DFT results

## ZnAlNO in Pmc21
r2SCAN results
atomic volume: 11.0 Å³ per atom

## orthorhombic Fe5CoPt4 in Cmmm
EAM (force field) results
atomic volume: 12.5 Å³ per atom

## trigonal BaZrPd2Sb2 in P-3m1, +3% biaxial strain in the (0001) plane
PBEsol results
atomic volume: 24.6 Å³ per atom

## tetragonal LaAgW2O8 in I-4, +1.5% uniaxial strain along [110]
r2SCAN results
atomic volume: 14.1 Å³ per atom

## TiMo3N4 in P2/m, +3% biaxial strain in the (001) plane
r2SCAN results
atomic volume: 10.4 Å³ per atom

## hexagonal WTiS2Se2 in P-6m2, +1.2% biaxial strain in the (0001) plane
r2SCAN+D3(BJ) results
atomic volume: 20.1 Å³ per atom

## Ti2InAl in P4/mmm
AM05 results
atomic volume: 17.1 Å³ per atom

## monoclinic Bi2InO4F in C2/m, -1.6% biaxial strain in the (001) plane
PBEsol+D3(BJ) results
atomic volume: 13.5 Å³ per atom

## monoclinic Au2InBi2 in P21/m
PBEsol results
atomic volume: 25.7 Å³ per atom

## tetragonal Ti3Cu4 in I4/mmm, +1.5% uniaxial strain along [110]
PET-OMat-S (machine-learned potential) results
atomic volume: 14.1 Å³ per atom
measured: unstrained Ti3Cu4 (I4/mmm): volume 13.86 Å³/atom (diffraction)

## alpha-Zn2V2O7 in C2/c
PBEsol results
atomic volume: 13.3 Å³ per atom
measured: Zn2V2O7 (C2/m): volume 12.71 Å³/atom (diffraction)

## triclinic ZnAs2F12 in P-1
rev-vdW-DF2 results
atomic volume: 12.6 Å³ per atom

## triclinic C7H3ClN2O2 in P-1
PET-MAD-S 1.6+D3(BJ) (machine-learned potential) results
atomic volume: 12.5 Å³ per atom
measured: volume 12.91 Å³/atom (294 K, diffraction)

## Pd4AuIn in C2/m, +1.6% biaxial strain in the (001) plane
r2SCAN results
atomic volume: 16.3 Å³ per atom

## BaCaAg2As2 in P-3m1
PBEsol results
atomic volume: 24.1 Å³ per atom

## tetragonal Co3Al4 in I4/mmm, -0.75% biaxial strain in the (001) plane
PBEsol results
atomic volume: 12.3 Å³ per atom